DFT results

- Ir2S3 (space group Pbcn): HSE06, corrected for spin-orbit coupling computed direct gap E_g^dir 1.77 eV
- potassium hydride (space group Fm3̄m, cubic): revPBE+D3 ΔH_f -0.28 eV atom⁻¹; vs lab value: formation enthalpy = -57.74 kJ/mol (298 K)
- bismuth selenide iodide (space group Pnma, orthorhombic): r2SCAN+rVV10, corrected for spin-orbit coupling ΔH_f -0.40 eV atom⁻¹; vs lab value: formation enthalpy = -102.7 kJ/mol, or -0.3548 eV/atom (powder, 298 K, EMF of concentration cells)
- brannerite-type MgV2O6 (space group C2/m): r2SCAN0 computed direct gap E_g^dir 5.44 eV
- alpha-calcium silicon nitride: r2SCAN0 computed electronic band gap 5.85 eV; vs lab value: optical gap = 4.16 eV (orthorhombic, powder, diffuse reflection spectrum)
- A15 Cr₃Ir: r2SCAN a 4.714 Å; vs lab value: a = 4.685 Å (experimental value quoted from ICSD 102780)
- wolframite-type indium orthoniobate: r2SCANh computed electronic band gap 4.67 eV
- alpha-chromium sesquioxide: r2SCAN+U (remark: without LO-TO splitting) top zone-centre optical mode 678 cm^-1
- KCu3S2 (space group C2/m): BEEF-vdW mean atomic volume 18.9 Å³ per atom; vs lab value: volume = 18.23 Å³/atom (diffraction)
- CsGdZnTe₃ (space group Cmcm, orthorhombic): vdW-DF2 (remark: in its own antiferromagnetic order) magnetic moment 0.00 Bohr magnetons per atom
- ScAu2 (space group I4/mmm): rev-vdW-DF2 ΔH_f -0.86 eV atom⁻¹; vs lab value: formation enthalpy = -250.2 kJ/mol (high-temperature direct synthesis calorimetry)
- cubic BaF2 (space group Fm-3m): r2SCAN (remark: without LO-TO splitting) top zone-centre optical mode 243 cm^-1; vs lab value: highest zone-centre phonon = 240.9 cm⁻¹ (fluorite, single crystal, 300 K, Raman spectroscopy)
- Ba₅(BO₃)₃F (space group Pnma, orthorhombic): HSE06 a 7.675 Å, cell parameter along the b axis 14.907 Å, length of lattice vector c 10.274 Å; vs lab value: a = 7.608, b = 14.83, c = 10.287 Å (orthorhombic, Sr5(BO3)3F type, Pnma setting, X-ray diffraction, on the paper's own axes)
- fluorite uranous oxide: optB88-vdW a 5.422 Å; vs lab value: a = 5.47 Å (298 K)
- rubidium chlorate (space group R3m, rhombohedral): PBEsol (remark: the highest polar mode's) transverse optical phonon frequency at the Γ point 927 cm^-1
- indium monoiodide (space group Cmcm, orthorhombic), on the r2SCAN+rVV10 structure: G₀W₀@r2SCAN, plus r2SCAN's shift by spin-orbit coupling computed electronic band gap 1.87 eV
- fangite (Tl₃AsS₄): HSE06, corrected for spin-orbit coupling ΔH_f -0.29 eV atom⁻¹
- Tm₂CdS₄ (space group Fd3̄m, cubic): revTPSS a 11.129 Å; vs lab value: a = 11.1 Å (spinel)
- Na₂CdGe₂S₆ (space group Cc, monoclinic): revPBE+D3 ΔH_f -0.73 eV atom⁻¹
- TiBe12 (space group I4/mmm): HSE06+D3 polycrystalline shear modulus G 168 GPa, Young's modulus of a randomly oriented polycrystal 362 GPa, isotropic Poisson ratio ν 0.0783, c11 422 GPa, c12 -9.6 GPa, c13 24.0 GPa; vs lab value: shear modulus = 128 GPa (D2b), Young's modulus = 282 GPa (D2b), Poisson's ratio = 0.099 (D2b)
- tetragonal barium tungsten oxide: r2SCANh computed electronic band gap 6.17 eV
- chalcopyrite copper aluminium disulphide: r2SCAN+rVV10 ΔH_f -0.97 eV atom⁻¹
- Tl₃CuNb₂Se₁₂ (space group P2₁/c, monoclinic): r2SCAN0 mean atomic volume 27.9 Å³ per atom; vs lab value: volume = 26.09 Å³/atom (175 K, diffraction)
- dicalcium cuprate (space group Immm, orthorhombic): r2SCAN c44 113 GPa, c66 42.3 GPa
- CsBi₃Se₅ (space group Pnma, orthorhombic): BEEF-vdW a 23.330 Å, cell parameter along the b axis 4.255 Å, length of lattice vector c 12.705 Å; vs lab value: a = 22.74, b = 4.171, c = 12.472 Å (293 K, diffraction, on the paper's own axes)
- CsDyZnTe₃ (space group Cmcm, orthorhombic): r2SCANh (remark: 4f levels left out) computed electronic band gap 2.27 eV; vs lab value: band gap = 2.12 eV (approximate value)
- Pr₂Te₄O₁₁ (space group C2/c, monoclinic): HSE06 (remark: 4f levels left out) computed direct gap E_g^dir 4.93 eV
- δ-Er2S3 (space group P21/m): BLYP a 10.229 Å, cell parameter along the b axis 4.062 Å, length of lattice vector c 17.922 Å, angle between the a and c axes 98.59 deg
- cadmium tetraphosphide (space group P2₁/c, monoclinic): optB86b-vdW a 5.272 Å, cell parameter along the b axis 5.163 Å, length of lattice vector c 7.662 Å, angle between the a and c axes 99.43 deg; vs lab value: a = 5.27, b = 5.19, c = 7.66 Å (X-ray diffraction, on the paper's own axes)
- rock-salt VN (space group Fm-3m): vdW-DF2 longitudinal sound speed 8.31 km/s, transverse sound velocity 4.55 km/s, Debye characteristic temperature 714 K; vs lab value: Debye temperature = 420 K (B1, calorimetric, computed per mole of metal atoms only, low-temperature specific heat)
- Ni2In-type MnPtGa: B3LYP ΔH_f -0.70 eV atom⁻¹
- orthorhombic plumbous bromide: vdW-DF3-opt2 mean atomic volume 30.2 Å³ per atom; vs lab value: volume = 30.32 Å³/atom (diffraction)